{"formula": "AsSI", "sg": "Pnma", "xc": "PET-OMat-S+D3(BJ) (machine-learned potential)", "volume [Å³/atom]": 26.7}
{"formula": "α-tungsten carbide", "xc": "r²SCAN", "volume [Å³/atom]": 10.4, "observed": "volume = 10.38 Å³/atom (diffraction)"}
{"formula": "Ti2N2S", "sg": "Cmc21, no. 36", "xc": "SevenNet-l3i5+D3(BJ) (machine-learned potential)", "volume [Å³/atom]": 16.9}
{"formula": "TiNi", "sg": "P4/nmm", "xc": "GGA-PBE", "volume [Å³/atom]": 13.7, "observed": "TiNi (P21/m): volume = 13.68 Å³/atom (diffraction)"}
{"formula": "tungsten", "xc": "GGA-PBEsol", "volume [Å³/atom]": 15.5, "observed": "volume = 15.85 Å³/atom (298 K, diffraction)"}
{"formula": "cesium silver bismuth chloride double perovskite", "case": "(111) in-plane biaxial strain of -3.6%", "xc": "LDA", "volume [Å³/atom]": 28.4, "observed": "unstrained Cs2AgBiCl6 (Fm-3m): volume = 31.43 Å³/atom (293 K, diffraction)"}
{"formula": "CoPt2Ni", "sg": "Cm", "case": "-1% uniaxial strain along [100]", "xc": "PET-OMat-S (machine-learned potential)", "volume [Å³/atom]": 13.3}
{"formula": "Lu2InGaSe6", "sg": "P-6m2", "case": "at 3 GPa", "xc": "PET-OMAD-S+D3(BJ) (machine-learned potential)", "volume [Å³/atom]": 24.4}
{"formula": "Si3C2Ge", "sg": "Pmm2", "xc": "GGA-PBEsol", "remark": "doubtful: the k-mesh, or the interpolation on it, may be too coarse", "volume [Å³/atom]": 13.1}
{"formula": "ZrTiSi4", "sg": "F222, no. 22", "case": "(010) in-plane biaxial strain of +0.8%", "xc": "optB86b-vdW", "volume [Å³/atom]": 15.6}
{"formula": "potassium hexafluoroplatinate(IV)", "sg": "P-3m1, no. 164", "xc": "r²SCAN", "volume [Å³/atom]": 14.7, "observed": "volume = 14.81 Å³/atom (diffraction)"}
{"formula": "alpha-iron disilicide", "case": "ε_[100] = -1.5%, uniaxial", "xc": "PET-OMat-S (machine-learned potential)", "volume [Å³/atom]": 12.4, "observed": "unstrained FeSi2 (P4/mmm): volume = 12.47 Å³/atom (diffraction)"}